Computed values

Ba4Br4IP (#8); DFT (PBEsol); average high-frequency dielectric constant 4.205; zero-frequency electronic refractive index (directional average) 2.051
ZrMoN (Pmn21); r2SCAN meta-GGA; formation enthalpy -0.9 eV/atom
B2LaORh2 (#139), sheared by +4.5% between the [110] and [001] axes; PBEsol+DMFT; largest persistent d-electron local moment in the paramagnet 0.000 Bohr magnetons; largest instantaneous d-shell magnetic moment 1.242 Bohr magnetons; QP mass enhancement 1.025
Al2Cu3Y (#191); BEEF-vdW; formation enthalpy -0.3 eV/atom
CrNb3 (#123); HISS; theoretical E_g 0.0 eV
AlTe (#225); DFT-LDA; electronic DOS in a window of about ±0.2 eV centered on the Fermi energy 0.434 states/eV per atom; average Fermi velocity 10.08 10⁵ m/s
MgTlBiCl6 (P312), -1.2% biaxial strain in the (11-20) plane; DFT (PBEsol); wavenumber of the lowest-lying optical phonon at the Brillouin zone centre (negative if imaginary) 25.21 cm-1; average high-frequency dielectric constant 3.615; zero-frequency electronic refractive index (directional average) 1.901
AgAlBaGe2 (#119); BEEF-vdW; atomic volume 24 A^3/atom
OV (#129); r2SCAN meta-GGA; atomic volume 9 A^3/atom; vs measured: OV (Fm-3m): volume = 8.74 Å³/atom (diffraction)
FeMn3B2 (Fmm2); optB88-vdW (remark: doubtful: it includes the strain energy of another functional's geometry); formation enthalpy -0.4 eV/atom
Al2BN2P (#44); EV93; theoretical E_g 1.2 eV
MgY2In (Fm-3m); PET-OMAD-S (machine-learned potential); Hill-averaged shear modulus G_H 21.02 GPa; Hill-averaged Young's modulus 55.33 GPa; stiffness matrix element C11 57.20 GPa; stiffness matrix element C12 46.60 GPa; stiffness matrix element C44 47.62 GPa; Hill-averaged Poisson ratio 0.316
HfMgO3 (#148); AM05; Hill-averaged shear modulus G_H 78.66 GPa; Hill-averaged Young's modulus 202.0 GPa; stiffness matrix element C11 300.7 GPa; stiffness matrix element C12 136.4 GPa; stiffness matrix element C13 80.35 GPa
NbPt (Pmma); SG4; electronic DOS in a window of about ±0.2 eV centered on the Fermi energy 0.831 states/eV per atom; average Fermi velocity 4.123 10⁵ m/s
Ca2GeO6Si (#225); DFT (PBEsol); effective mass of electrons 0.30 m_0
Li4SSe (#166); DFT-LDA; theoretical E_g 2.8 eV
CSi (#58), at a pressure of 9 GPa; r2SCAN meta-GGA; distance from carbon to the furthest atom in its first coordination sphere 1.591 Å; relative volume change -3.895 %
BaCuLa2 (#99), cell parameters taken from BaLa2Ag; WC; electronic DOS in a window of about ±0.2 eV centered on the Fermi energy 1.239 states/eV per atom; average Fermi velocity 2.959 10⁵ m/s
AlAuS2 (#166); MACE-MPA-0+D3(BJ) (machine-learned potential); atomic volume 19 A^3/atom
greenockite (CdS); r²SCAN+D3(BJ)-ATM; ε(0) 9; vs measured: static permittivity = 9.53 (single crystal, SAW substrate)
MgSi (#63); SevenNet-0 (machine-learned potential); atomic volume 19 A^3/atom
Pt2Se6Sn (#164), (0001) biaxial strain, ε_∥ = +1.5%, ε_⊥ = 0; rVV10 (remark: without LO-TO splitting); maximum zone-center phonon frequency (no LO-TO splitting) 220 cm-1
NiAs-type ScTe (#194), +3% uniaxial strain parallel to [11-20]; TM; electronic DOS in a window of about ±0.2 eV centered on the Fermi energy 0.786 states/eV per atom; uniaxial tensile stress (negative in compression) 1.978 GPa
Al2Ga2N5Sc (#160), ε_biax = -0.5% in the (0001) plane; DFT (PBEsol); wavenumber of the lowest-lying optical phonon at the Brillouin zone centre (negative if imaginary) 59.90 cm-1
As6BGaIn4 (#21); DFT (PBEsol); formation enthalpy -0.1 eV/atom
Pt2Te2ClF3 (P1); rVV10; bulk modulus B 27 GPa
CdO6SiZn3 (#160); DFT (PBEsol); formation enthalpy -1.4 eV/atom
MgPd2Pt (#123), (001) biaxial strain, ε_∥ = +2%, ε_⊥ = 0; DFT (PBEsol) (remark: without LO-TO splitting); maximum zone-center phonon frequency (no LO-TO splitting) 254 cm-1
Mn3N (P6322); MACE-MPA-0 (machine-learned potential) (remark: not the ground state); wavenumber of the lowest-lying optical phonon at the Brillouin zone centre (negative if imaginary) 122.0 cm-1
CsCl-type MnNi, under uniaxial strain of +4.5% in the [111] direction, other dimensions fixed; r2SCAN meta-GGA; electronic DOS in a window of about ±0.2 eV centered on the Fermi energy 0.497 states/eV per atom; average Fermi velocity 4.398 10⁵ m/s; degree of spin polarisation around E_F -35.56 %; largest on-site spin moment 3.929 Bohr magnetons; energy difference ΔE with respect to the unstrained lattice 22.77 meV per atom; uniaxial tensile stress (negative in compression) 12.05 GPa
Cd2MgN4W (#121); DFT (PBEsol); ε(0) 12
AlWN3 (P21/m); PET-MAD-S 1.6 (machine-learned potential); Hill-averaged shear modulus G_H 36.41 GPa; Hill-averaged Young's modulus 91.40 GPa; Hill-averaged Poisson ratio 0.255; polycrystalline longitudinal sound velocity 4.159 km/s; speed of sound (shear waves, polycrystal) 2.384 km/s; Debye characteristic temperature from elastic data 334.4 K